Within SevenNet-0+D3(BJ) (machine-learned potential), cubic calcium indium sulfide is found to have a V/N of 24.7 Å3/atom. In the lab, CaIn2S4 (Fd-3m) shows a volume of 22.33 Å³/atom (diffraction). Within PET-OMat-S (machine-learned potential), WPbSrO6 (P312) is found to have a B0 of 78 GPa. Within DFT-r2SCAN, Rh2TiHf3 (P4mm) (under biaxial strain of -0.75% in the (001) plane) is found to have a lattice strain perpendicular to the (001) planes of 0.920 %. Within MS-B86bl, TiCuZnAl (Pmmm) (on the lattice of TiAuZnAl) is found to have a density of states N(E) averaged over approximately EF ± 0.2 eV of 0.732 states/eV per atom and an average Fermi velocity of 3.632 10⁵ m/s.